First-principles data

Calculations on tetragonal Pt-Ti-Cu-Al compound PtTiCuAl (space group P42/mmc, no. 131) with optPBE-vdW yield a volume per atom of 14.6 Å^3/atom.
Calculations on Ga5Si (space group P-62m) with AM05 yield a volume per atom of 17.1 Å^3/atom.
With PBEsol+D3, we obtain for rhombohedral InSe (indium monoselenide) (space group R-3m, no. 166) a volume per atom of 28.1 Å^3/atom.
With N12, we obtain for orthorhombic Pt-Sn compound PtSn4 (space group Ccce, no. 68) a volume per atom of 23.3 Å^3/atom. When it is measured, the volume is 23.39 Å³/atom (diffraction).
With HSEsol, we obtain for rhombohedral CdO (cadmium oxide) (space group R3m, no. 160) a volume per atom of 15.8 Å^3/atom. Experimentally, CdO (Fm-3m) has a volume of 12.94 Å³/atom (diffraction).
With DFT (LDA), we obtain for monoclinic Pb2Zn2Se3Te (space group C2, no. 5) a volume per atom of 29.0 Å^3/atom.
Calculations on HfTa2MoO6 (space group R3) with DFT-PBEsol (remark: doubtful) yield a volume per atom of 11.5 Å^3/atom.
With AM05, we obtain for Zr2Zn3Ga (space group Pmm2) a volume per atom of 16.7 Å^3/atom.
With DFT-PBEsol, we obtain for tetragonal LiCuGa2Se4 (lithium copper gallium selenide) (space group I-42m, no. 121) a volume per atom of 22.0 Å^3/atom.
Calculations on rhombohedral MgYScHfO6 (space group R3, no. 146) (-3.6% isotropic strain within the (0001) plane) with DFT (LDA) yield a volume per atom of 11.2 Å^3/atom.
Calculations on orthorhombic Hg3ZnS2Te2 (space group Pmm2, no. 25) (+1.2% isotropic strain within the (001) plane) with PET-OMat-S+D3(BJ) (machine-learned potential) yield a volume per atom of 28.7 Å^3/atom.
Calculations on hcp cadmium (under 6 GPa) with DFT-r2SCAN (remark: doubtful: the k-mesh, or the interpolation on it, may be too coarse) yield a volume per atom of 19.6 Å^3/atom. Experiment gives Cd (P63/mmc) at ambient pressure a volume of 21.59 Å³/atom (diffraction).